{"formula": "PtPdCo2", "sg": "P2_1/m, no. 11", "xc": "DFT (PBEsol)", "electronic DOS in a window of about ±0.2 eV centered on the Fermi energy [states/eV per atom]": 1.075, "electron spin polarization in an energy window around E_F [%]": -67.42, "maximum local spin moment [μ_B]": 1.880}
{"formula": "TaBiSe4", "sg": "Cmmm, no. 65", "xc": "DFT (r2SCAN)", "electronic DOS in a window of about ±0.2 eV centered on the Fermi energy [states/eV per atom]": 0.157}
{"formula": "L12 Ni3Ge", "measured": "C11 = 263 GPa (single crystal), C12 = 143 GPa (single crystal)", "xc": "DFT (PBEsol)", "electronic DOS in a window of about ±0.2 eV centered on the Fermi energy [states/eV per atom]": 0.587, "⟨v_F⟩ [10⁵ m/s]": 1.454, "VRH shear modulus G [GPa]": 99.73, "Hill-averaged Young's modulus [GPa]": 260.0, "second-order elastic constant C11 [GPa]": 318.2, "second-order elastic constant C12 [GPa]": 171.9}
{"formula": "Al4CoIr", "sg": "Cmmm, no. 65", "case": "uniaxially strained by +1.5% along [100]", "xc": "AM05", "electronic DOS in a window of about ±0.2 eV centered on the Fermi energy [states/eV per atom]": 0.425}